HfSnSe2Te2, sheet by DFT-PBE → vacuum work function 5.5 eV
MnSr2O4 (I4/mmm), uniaxial [110] strain of -2% by DFT-r2SCAN → mean transverse normal strain 0.458 %
YScO3 (R-3c), at 4.5 GPa by DFT-PBEsol → volume 12 Å³ per atom
α-molybdenum trioxide (Pnma), uniaxial [100] strain of -1% by rev-vdW-DF2 → volume 13 Å³ per atom; vs expt.: unstrained MoO3 (Pnma): volume = 12.69 Å³/atom (diffraction)